First-principles data

DFT (r2SCAN) gives the D019 InNi$_{3}$(0001) surface (4.2 Å slab) a WF of 4.59 eV.
hybrid DFT (HSE06) predicts that a neutral Ni vacancy in MgScNi4 (space group F-43m) (24-atom cell, from the pure elements) (remark: doubtful: it includes the strain energy of another functional's geometry) has a ΔE$_{f}$ of 1.71 eV.
In experiments on S2Si (I-42d), the volume is 21.34 Å³/atom (diffraction). r2SCAN+rVV10 gives CdI2-type S$_{2}$Si a V/N of 18.3 A^3/atom.
r2SCAN+D3(BJ) gives a neutral Hf vacancy (next to 3 S) in Hf3SSeTe4 (space group P3m1) (36-atom cell) (remark: doubtful: the cell, or its vacuum, may be too small for this result) an electronic density of states near the Fermi level (within about 0.4 eV) of 0.177 states/eV per atom.
DFT (PBEsol) predicts that HfTi7N4 (space group Imm2) has a lowest zone-center optical phonon frequency (negative if imaginary) of 65.96 cm^-1.
DFT (PBEsol) predicts that a Pb dopant on a Ga site (Pb$_{\mathrm{Ga}}$) in orthorhombic As$_{2}$GaK$_{2}$Li (space group Cmce) (1 of 4 replaced) has a ΔE$_{sub}$ of 1.42 eV.
hybrid DFT (HSE06) predicts that a Ti dopant on a Hf site (Ti$_{\mathrm{Hf}}$) (site 2 of 2) in hexagonal C$_{2}$GeHf$_{4}$Zn (space group P-6m2) (1 of 16 replaced) has a ΔE$_{sub}$ of 0.11 eV.
DFT (LDA) predicts that Mn on a lattice site (Mn$_{\mathrm{Se}}$) in trigonal Se (space group P3$_{1}$21) (11.1% Mn substitution) has a total spin moment per cell of 3 μ_B and a maximum spin magnetic moment on a single atom of 2.804 μ_B.
hybrid DFT (HSE06) predicts that a neutral C vacancy in Sn2Ge3C (space group Cm) (30-atom cell, from the pure elements) (remark: doubtful: it includes the strain energy of another functional's geometry) has a ΔE$_{f}$ of -1.51 eV.
r2SCAN-L gives a neutral He interstitial (He$_{\mathrm{i}}$) in trigonal CoO$_{6}$PbRu (space group P312) (supercell of 27 atoms) an electronic density of states near the Fermi level (within about 0.4 eV) of 0.425 states/eV per atom, a DOS spin polarization near E$_{F}$ of 38.48 %, a total spin moment per cell of 3.276 μ_B and a maximum spin magnetic moment on a single atom of 0.884 μ_B.
DFT (PBEsol) predicts that the (110) surface of ScTi2Fe3 (space group P4/mmm) (12.5 Å film) has an electronic density of states near the Fermi level (within about 0.2 eV) of 0.902 states/eV per atom, a DOS spin polarization near E$_{F}$ of -32.85 % and a maximum spin magnetic moment on a single atom of 1.555 μ_B.
hybrid DFT (HSE06) predicts that a Pd dopant on a Ni site (Pd$_{\mathrm{Ni}}$) (site 1 of 3) in rhombohedral Mg$_{3}$Ni$_{5}$O$_{8}$ (space group R-3m) (1 of 10 replaced) (remark: not the ground state; doubtful: the cells may be in different spin or electronic states, so their differences needn't come from the stated change) has a ΔE$_{sub}$ of 2.92 eV.